Computed values

Formula & Space group & System & Method & Remark & Result & measured \\
\hline
barium silicide (BaSi2) & P6/mmm & (10-11) facet, 17.3 Å thick & HSE & - & calculated band gap 0.00 eV & bulk BaSi2 (Pnma): band gap 1.24 eV (diffuse reflectance) \\
C4MnMo5N4Ru2 & P-3m1 & dopants on mutually distant sites & r2SCAN+SOC & - & density of states within about 0.4 eV of the Fermi level 0.559 states/eV per atom & - \\
Cd4S4SeZn & Imm2 & cadmium-site indium (In_Cd) (site 4 of 4), 1 of 12 replaced & r2SCAN+D3(BJ)-ATM & - & calculated widest gap near the Fermi level 1.280 eV; calculated gap between filled and empty levels 0.000 eV & - \\
Al4Ga4Se5Te3 & P3m1 & tellurium-site phosphorus (P_Te) (site 1 of 3), 1 of 9 replaced & rVV10 & doubtful: the moment doesn't fit the electron count, so bands are partly filled on this k-mesh & net spin moment of the cell 0.646 μB; largest spin moment on one atom 0.109 μB & - \\
B-tantalum(V) oxide & - & - & DSH & - & calculated widest gap near the Fermi level 5.638 eV; calculated gap between filled and empty levels 5.638 eV & Ta2O5 (orthorhombic): band gap 4.1 eV \\
PTeY2 & R3m & phosphorus-site sulfur (S_P), 14.3% S-doped & MS-PBEl & - & density of states within about 0.4 eV of the Fermi level 0.418 states/eV per atom & - \\
Ni2TeY2(11-20) surface & P-6m2 & 4.0 Å thick & r²SCAN & - & mean distance to the nearest neighbour 2.593 Å; distance between the film's outermost nuclei 2.533 Å; shortest distance between two atoms 2.293 Å & - \\
Ca3Co4Si4 & I-42m & - & r²SCAN & - & density of states within about 0.4 eV of the Fermi level 0.525 states/eV per atom & - \\
C2Nb4PSi & P-6m2 & silicon-site tin (Sn_Si), 1 of 4 replaced & GGA-PBEsol & - & density of states within about 0.4 eV of the Fermi level 0.401 states/eV per atom & - \\
Hf5K4O12 & P-3m1 & neutral vacancy on the oxygen sublattice (V_O) (3-fold site), 42-atom host supercell & HSE & - & calculated widest gap near the Fermi level 2.060 eV; calculated gap between filled and empty levels 1.953 eV & - \\
Pb3O4 & Pbam & B substituting for O (4-fold site), 1 in 16 & DFT-LDA & doubtful: it relaxed to a cell whose proportions differ from the given one's by over 8% & net spin moment of the cell 0.956 μB; largest spin moment on one atom 0.502 μB & - \\
tetragonal strontium molybdate(VI) & - & strontium-site vanadium, 1 of 8 replaced & GGA-PBEsol & doubtful: two programs disagree under PBEsol & largest spin moment on one atom 2.013 μB & - \\
MgAuSb & - & (110) film, about 11 Å thick (on the ordered crystal's own axes), with Sn for the outermost Mg & HSE & doubtful & density of states within about 0.2 eV of the Fermi level 0.212 states/eV per atom & - \\
Co2FeS4 & I4_1/amd & neutral vacancy on the cobalt sublattice (V_Co), 28-atom host supercell & r²SCAN & - & mean outward shift of the defect site's first shell of neighbours 0.101 Å; largest shift of a host atom 0.135 Å & - \\
HfTaNb & P3m1 & (11-20) surface, 9.4 Å film & HSE & - & calculated band gap 0.00 eV & - \\
Mg5Pt2(001) surface & C2/c & 7.5 Å thick & mTASK & - & work function 3.50 eV & - \\
InGaSe2 & Pmm2 & - & HSE06+D3 & - & calculated band gap 1.49 eV & - \\
Al5CoCu(11-20) surface & R3m & 5.6 Å thick & GGA-PBEsol & - & net moment 0.13 μB per atom & - \\
As6MoNb3 & Cm & - & r²SCAN & - & density of states within about 0.4 eV of the Fermi level 0.428 states/eV per atom; energy of mixing from Mo2As3 and Nb2As3 in the C2/m structure -8.827 meV/atom & - \\
Cu5Si2S7 & P1 & Ni substituting for Cu (site 3 of 3), 1 in 10 & HSE & doubtful & substitution energy -1.04 eV & - \\
GeIn2STe2(110) surface & I4mm & 5.9 Å thick & r2SCAN+SOC & doubtful & density of states within about 0.2 eV of the Fermi level 0.352 states/eV per atom & - \\
AgMg2Pt9 & P4/mmm & magnesium-site lithium (Li_Mg), 1 of 4 replaced & vdW-DF-C09 & doubtful: it includes the strain energy of another functional's geometry & substitution energy 0.90 eV & - \\
AlAuS2 & Ibam & - & r2SCAN+D3(BJ) & - & energy of formation -0.86 eV per atom & - \\
AlGaP2Se4Te4 & P1 & - & HSE & - & mean electron mass 0.60 electron masses & - \\
BrI2PZn3 & Pm & neutral vacancy on the iodine sublattice (V_I) (3-fold site), 28-atom host supercell & DFT-LDA & - & net spin moment of the cell 0.996 μB; largest spin moment on one atom 0.116 μB & - \\
Pb2SSe(100) surface & P4/nmm & 13.0 Å thick & r²SCAN & - & surface energy 0.29 J/m² & - \\
GeHf2O8Sn & Pmmm & - & r²SCAN & - & calculated widest gap near the Fermi level 2.629 eV; calculated gap between filled and empty levels 2.629 eV & - \\
In2GaAl3P6 & P3m1 & neutral Al vacancy (site 2 of 3), 36-atom cell & r²SCAN & doubtful: the moment doesn't fit the electron count, so bands are partly filled on this k-mesh & net spin moment of the cell 1.762 μB; largest spin moment on one atom 0.268 μB & - \\
vanadium(IV) oxyfluoride (VOF2) & Imm2 & isolated sheet, thickness 1 layer & HSE06+D3 & - & mean distance to the nearest neighbour 1.780 Å; height between the outermost atoms 2.445 Å; lattice constant a 3.010 Å; lattice constant b 3.730 Å & - \\
Br2Cs(110) surface & I4/mmm & 3.4 Å thick & HISS+SOC & - & electron affinity 2.66 eV & - \\
TiSn2 & Fddd & - & GAM & - & density of states within about 0.4 eV of the Fermi level 0.781 states/eV per atom & - \\
Ag8Al(100) surface & I4/mmm & 17.1 Å thick & r²SCAN & - & mean distance to the nearest neighbour 2.821 Å; distance between the film's outermost nuclei 15.65 Å; shortest distance between two atoms 2.772 Å & - \\